DFT results

formula	symmetry	system	theory	remark	result	observed
K2SI3Br3	#42	-	DFT (r2SCAN)	-	density 3.826 g/cm³; mean distance to the nearest neighbour 2.867 Å; lattice constant a 10.57 Å; lattice constant b 10.99 Å; lattice constant c 10.92 Å; mean distance from the I site to its first shell of neighbours 2.712 Å	-
Au4Zn5	#139	-	PET-OMat-S (machine-learned potential)	without LO-TO splitting	top optical phonon 145 cm-1	-
Na2BeGeAs2	P3m1	-	DFT-PBEsol	-	bulk modulus 41 GPa	-
xenon (Xe)	#194	at 1.5 GPa	rSCAN	-	computed smallest direct gap 6.907 eV	Xe (Fm-3m) at ambient pressure: band gap = 9.3 eV (6 K, Wannier fit to the exciton series in reflectivity)
Rh5Ni	#65	on the lattice of Rh5Pt	BEEF-vdW	-	density of states within about 0.2 eV of the Fermi level 1.700 states/eV per atom; spin polarisation near the Fermi level 6.44 %; largest spin moment on one atom 0.743 μB	-
MgNiGaO4	#74	+0.5% biaxial strain in the (100) plane	MACE-MPA-0 (machine-learned potential)	-	energy relative to the unstrained cell 0.479 meV/atom; mean in-plane stress, positive in tension 1.471 GPa	-
γ-iron disilicide	-	+0.5% biaxial strain in the (111) plane	hybrid DFT (HSE06)	-	density of states within about 0.2 eV of the Fermi level 0.601 states/eV per atom; mean Fermi velocity 6.717 10⁵ m/s	-
C2H8ClNOSi	#2	-	PBEsol+D3(BJ)	doubtful: it includes the strain energy of another functional's geometry	energy of formation -0.36 eV/atom	-
VCo3	#139	-	PET-OMat-S (machine-learned potential)	-	shear modulus (Hill average) 114.3 GPa; Young's modulus (Hill average) 287.5 GPa; elastic constant C11 290.9 GPa; elastic constant C12 158.4 GPa; elastic constant C13 149.6 GPa; elastic constant C33 283.1 GPa	-
TaW3S7Te	#156	-	PBEsol+SOC	-	density of states within about 0.4 eV of the Fermi level 0.213 states/eV per atom	-
Pb2Sn4BeCdTe8	Fmmm	-	PET-MAD-S 1.6 (machine-learned potential)	-	volume 31.3 Å³/atom	-
alpha-nitrogen (N)	-	-	r²SCAN+D3(BJ)	-	mean electron mass 1.72 m_e	-